potassium nickel arsenide (K2NiAs2) (No. 63) by GGA-PBEsol => atomic volume 25.7 Å³/atom [measured: volume = 26.32 Å³/atom (diffraction)]
L12 CoPd3 by MEAM (force field) => atomic volume 13.6 Å³/atom
wurtzite CdTe (P63mc) by MACE-MPA-0 (machine-learned potential) => atomic volume 36.9 Å³/atom [measured: CdTe (F-43m): volume = 34.01 Å³/atom (diffraction)]
Sc3In2GaN6 (P3m1) by PET-OMAD-S (machine-learned potential) => atomic volume 14.1 Å³/atom
Ni-Zn-Al compound NiZnAl4 (No. 97) by GGA-PBEsol => atomic volume 14.6 Å³/atom
barium stannate (No. 140) by MACE-MPA-0 (machine-learned potential) => atomic volume 14.6 Å³/atom [measured: BaSnO3 (Pm-3m): volume = 13.87 Å³/atom (diffraction)]
K2WBr5Cl (No. 107) by r²SCAN => atomic volume 30.3 Å³/atom
NaCl-type tin monoselenide by GGA-PBEsol => atomic volume 26.1 Å³/atom [measured: volume = 27.27 Å³/atom (diffraction)]